* Mo2S3Se (P3m1), neutral Mo interstitial, 24-atom cell, from the pure elements: DFT-PBEsol (remark: doubtful: it includes the strain energy of another functional's geometry) energy of formation 2.6 eV
* Fe3Pt, slab model of the (111) surface, thickness of about 9 Å, with substitution of the outermost Fe by Ni: DFT-PBE N(E) within ~0.2 eV of E_F 0.998 states/eV per atom, largest local spin magnetic moment μ_spin 2.865 Bohr magnetons
* LiFeP(100) surface (#129), 5.5 Å thick film: r2SCAN+rVV10 (remark: doubtful) N(E) within ~0.2 eV of E_F 0.707 states/eV per atom
* naquite (FeSi), neutral vacant Si site (Vac(Si)), 32-atom supercell, Si-rich conditions: DFT-PBE energy of formation 2.9 eV
* ZnSiN2(11-20) surface (#160), 4.5 Å thick film: DFT (LDA) calculated energy band gap 1.0 eV
* Sc2GaN3 (Cmc21), (100) surface, 10.7 Å film: DFT-r2SCAN average distance from each atom to its closest neighbor 2.003 Å, film thickness t from the outermost nuclear positions 8.782 Å, minimum interatomic distance 1.952 Å
* Hg2SSe (Cm), (010) surface, 4.3 Å film: DFT-PBEsol average distance from each atom to its closest neighbor 2.478 Å, film thickness t from the outermost nuclear positions 2.909 Å, minimum interatomic distance 2.434 Å
* delafossite PdCoO2 (R-3m), Al substituting for Co, 1 in 7: r2SCAN+rVV10 N(E) within ~0.4 eV of E_F 0.163 states/eV per atom
* tetragonal rutile VO2(100) surface, 11.3 Å thick film: DFT-PBE WF 5.6 eV; vs observed: VO2 (P21/c): work function 4.81 eV
* TiNi2AuZn2(110) surface (#99), 8.4 Å thick film: r2SCAN+rVV10 calculated energy band gap 0.0 eV
* Pt2Pd3 (#12): MACE-MPA-0 (machine-learned potential) formation energy per atom 0.0 eV atom⁻¹
* ScTaO4 (P21): DFT-PBEsol density ρ 7.425 g/cm^3, average distance from each atom to its closest neighbor 2.013 Å, a-axis lattice constant 4.999 Å, unit-cell parameter b 5.059 Å, lattice parameter c 5.202 Å, conventional-cell β 99.71 degrees
* Au (Fm-3m), (110) surface, 8.7 Å film: DFT-PBEsol WF 5.1 eV; vs observed: work function 5.37 eV (fcc, (110) face)
* Mg2CdZn2O5 (#160), neutral Cd-on-Mg antisite defect (Cd(Mg)) (site 2 of 2), 30-atom simulation cell, with respect to the elemental phases: DFT-PBE energy of formation 3.4 eV
* TaWCo6 (#187), Ni dopant on a Co site (Ni(Co)) (site 2 of 2), biaxial ε_∥ = +0.75% on (0001), 5.56% Ni: DFT-PBE N(E) within ~0.4 eV of E_F 0.875 states/eV per atom
* IrCoCdSi (P4mm): DFT (LDA) total magnetic moment per atom 0.0 μB/atom
* Pb3GeSi3C5 (#156), neutral vacant Si site (Vac(Si)) (site 3 of 3), 36-atom simulation cell, with respect to the elemental phases: DFT (LDA) (remark: doubtful: it includes the strain energy of another functional's geometry) energy of formation 1.6 eV
* W3MoS4Te4 (#6), As dopant on a S site (As(S)) (site 2 of 4), substitution level 1/8: DFT (LDA) (remark: doubtful: it includes the strain energy of another functional's geometry) energy of substitution 1.6 eV
* SnGe2N4 (#74): PET-OMAD-S (machine-learned potential) formation energy per atom 0.0 eV atom⁻¹
* tetragonal SiS2 (#122): PET-MAD-S 1.6 (machine-learned potential) V/N 22 Å^3/atom; vs observed: volume 21.34 Å³/atom (diffraction)
* Sn3Ge4Si5 (P3m1): PBE0 calculated energy gap between occupied and unoccupied states 0.095 eV
* MgZnGe2O6 (R3), neutral Ge vacancy (site 1 of 2), 40-atom cell: DFT-PBE mean outward NN displacement Δr around the defect 0.263 Å, greatest distance moved by any host atom 0.383 Å
* η2-AlCu, Ga dopant on an Al site (Ga(Al)) (next to 3 Al and 8 Cu), 20% Ga doping: DFT (LDA) N(E) within ~0.4 eV of E_F 0.207 states/eV per atom
* Ti2GeO6 (#5): r2SCAN+rVV10 (remark: doubtful: it includes the strain energy of another functional's geometry) ΔH_mix relative to GeO2 (P3221) and TiO2 (P3221) 3.743 meV per atom